Calculated properties

Crystal	Space group	Case	Method	Result	experimental value
AuAg2Sn	Amm2, #38	-	MACE-MPA-0 (machine-learned potential)	heat of formation -0.1 eV per atom	-
Li3SrAlTe4	P-43m, #215	(001) biaxial strain, ε = -1%	DFT-LDA	directional harmonic mean hole mass ⟨1/mh*⟩⁻¹ 0.700 m_e; E_strain 0.915 meV atom⁻¹; average of the two in-plane principal stresses (tension taken as positive) -0.497 GPa	-
CdZnTe2	P3m1	-	PET-OMat-S (machine-learned potential)	frequency of the lowest Γ-point optical mode (negative values denote imaginary frequencies) 34.03 1/cm	-
MgZnO2	P-6m2	-0.5% biaxial strain in the (10-10) plane	rigid-ion Morse (force field)	E_strain 0.267 meV atom⁻¹; average of the two in-plane principal stresses (tension taken as positive) -0.781 GPa	-
WMoS4	-	free-standing 2D crystal, -1.5% in-plane uniaxial strain perpendicular to the shortest lattice vector	DFT-LDA	electron affinity (EA) 4.3 eV	-
Ga2AlAs3	Cm, #8	-	DFT (PBEsol)	lattice parameter a 20.89 Å; b-axis length 4.024 Å; c lattice constant 6.966 Å; mass density 4.705 g/cm3; average nearest-neighbour interatomic distance 2.461 Å	-
CdZnS2	P-6m2	on the lattice of HgZnS2	DFT (PBEsol)	average nearest-neighbour interatomic distance 2.407 Å; average distance from the Cd site to its 3 nearest neighbors 2.407 Å	-
HfVB2	Pmn21, #31	-	DFT (PBEsol)	heat of formation -0.8 eV per atom	-
CaPbSn2Se6	P4/mmm, #123	-	DFT (PBE)	calculated bandgap 0.0 eV	-
hafnium silicate	P21/c, #14	-	r2SCAN meta-GGA	volume per atom 10 Å³/atom	HfSiO4 (I41/amd): volume = 10.73 Å³/atom (diffraction)
InAl2Sb3	P3m1, #156	-	DFT (PBE)	heat of formation -0.1 eV per atom	-
alpha-cristobalite silica	-	-	PBE+D3(BJ)	calculated bandgap 5.6 eV	SiO2 (quartz, P3121): band gap = 9.0 eV (approximate)